Calculated properties

Cu2ZrP2 (space group P-3m1) / r2SCAN meta-GGA / mean density of states in a window of roughly ±0.2 eV centred on EF 0.122 states/eV per atom
FeB-type HfSi (space group Pnma) / LAK / mean density of states in a window of roughly ±0.2 eV centred on EF 0.197 states/eV per atom
Ti2As3S (space group P4mm) / MACE-MPA-0 (machine-learned potential) / Hill shear modulus 56.00 GPa / VRH-averaged elastic modulus E 143.9 GPa / elastic stiffness coefficient c11 166.9 GPa / elastic stiffness coefficient c12 84.30 GPa / elastic stiffness coefficient c13 71.16 GPa / elastic stiffness coefficient c33 218.7 GPa
SnCd4Se5 (space group I-4), +1% biaxial strain in the (001) plane / DFT (PBEsol) / E_strain 0.568 meV/atom / average of the two in-plane principal stresses (tension taken as positive) 0.302 GPa
AgCuO2 (space group C2/m) / HSEsol+SOC (remark: doubtful: it includes the strain energy of another functional's geometry) / energy difference ΔE with respect to the Pmmm phase -65.28 meV/atom
CdGe2O5 (space group C2/c) / SevenNet-0 (machine-learned potential) / atomic volume 11.9 Å³ per atom
Ag5Sn (space group R32), +3.6% biaxial strain in the (10-10) plane, other dimensions held / r2SCAN+D3(BJ)-ATM / mean density of states in a window of roughly ±0.2 eV centred on EF 0.272 states/eV per atom / E_strain 28.14 meV/atom / average of the two in-plane principal stresses (tension taken as positive) 6.274 GPa
Y4PbGe7 (space group Cm) / r2SCAN meta-GGA / enthalpy of formation -0.58 eV/atom
Na2InYIBr5 (space group P1), on the lattice of Na2InSbIBr5 / DFT (PBEsol) (remark: without LO-TO splitting) / highest optical phonon frequency at Γ 184 cm^-1
BaBiO2Cl (space group I4mm) / evGW0@r2SCAN / calculated minimum direct band gap 3.546 eV [measured: BaBiO2Cl (Cmcm): band gap = 3.71 eV (powder, UV-vis diffuse reflectance)]
Cd4S2SeTe (space group Cm) / MACE-MPA-0 (machine-learned potential) / enthalpy of formation -0.58 eV/atom
ZrNb2N3 (space group R32) / r2SCAN meta-GGA / phonon-induced electrical resistivity parallel to the basal plane at 300 K 78.48 micro-ohm cm / phonon contribution to the c-axis resistivity at 300 K 24.34 micro-ohm cm / e-ph coupling constant 0.463 / conduction-electron mean free path at 300 K 4.324 nm